Calculated properties

- zinc orthosilicate (I-42m): hybrid DFT (HSE06) average volume per atom 12.5 Å³ per atom; vs measured: Zn2SiO4 (R-3): volume 12.46 Å³/atom (diffraction)
- Be<sub>2</sub>SrP<sub>2</sub> (I4/mmm): DFT (r2SCAN) electron effective mass 0.61 m₀
- SrCo2GeN (Cmcm): r²SCAN+rVV10 average volume per atom 14.2 Å³ per atom
- Zn<sub>6</sub>IrCa<sub>2</sub> (P-3m1), (0001) facet, t<sub>film</sub> = 11.9 Å: optPBE-vdW (remark: doubtful: it includes the strain energy of another functional's geometry) E<sub>surf</sub> 0.88 J m⁻²
- Sc6InGa (P4/mmm), Si substituting for Ga, 1 in 4: r²SCAN+SOC electronic density of states near the Fermi level (within about 0.4 eV) 1.321 states/eV per atom
- ZnSnBi2 (I-42d), Pb substituting for Sn, 1 in 8: DFT (LDA) electronic density of states near the Fermi level (within about 0.4 eV) 0.164 states/eV per atom
- Ni<sub>4</sub>RhHf (F-43m), copper atom occupying a rhodium lattice site, substituted fraction x = 1/4: vdW-DF2 electronic density of states near the Fermi level (within about 0.4 eV) 1.332 states/eV per atom
- AlPdLu (P-62m), (10-10) facet, t<sub>film</sub> = 6.2 Å: DFT (r2SCAN) E<sub>surf</sub> 1.65 J m⁻²
- AuBa<sub>2</sub>Se (Cmcm): DFT-PBEsol E<sub>f</sub> -1.33 eV/atom
- UAsTe (P4/nmm), (100) facet, t<sub>film</sub> = 4.1 Å: DFT-PBEsol E<sub>surf</sub> 0.86 J m⁻²
- Pt<sub>2</sub>TiS<sub>2</sub>Se<sub>4</sub> (P-3m1), iodine atom occupying a selenium lattice site (site 1 of 2), substituted fraction x = 1/16: PET-MAD-S 1.6 (machine-learned potential) (remark: doubtful: it includes the strain energy of another functional's geometry) substitutional energy 0.66 eV
- SnV<sub>8</sub> (I4/mmm), (101) facet, t<sub>film</sub> = 8.6 Å: DFT (r2SCAN) electronic density of states near the Fermi level (within about 0.2 eV) 1.059 states/eV per atom
- Al<sub>3</sub>AuLa<sub>3</sub>Si<sub>2</sub> (P-62m): DFT-PBEsol E<sub>f</sub> -0.66 eV/atom
- In<sub>3</sub>Au<sub>8</sub>La<sub>3</sub> (C2/m), neutral indium on the lanthanum site (18-fold site), pure-element reservoirs, 28-atom supercell: DFT (r2SCAN) formation energy 2.67 eV
- Ni<sub>4</sub>Pd<sub>2</sub>Pt (R3m), (11-20) facet, t<sub>film</sub> = 6.6 Å: DFT-PBEsol E<sub>surf</sub> 2.20 J m⁻²
- LaScNi10 (Pmmm): DFT (r2SCAN) lattice parameter a 3.932 Å, lattice parameter b 4.817 Å, lattice parameter c 8.394 Å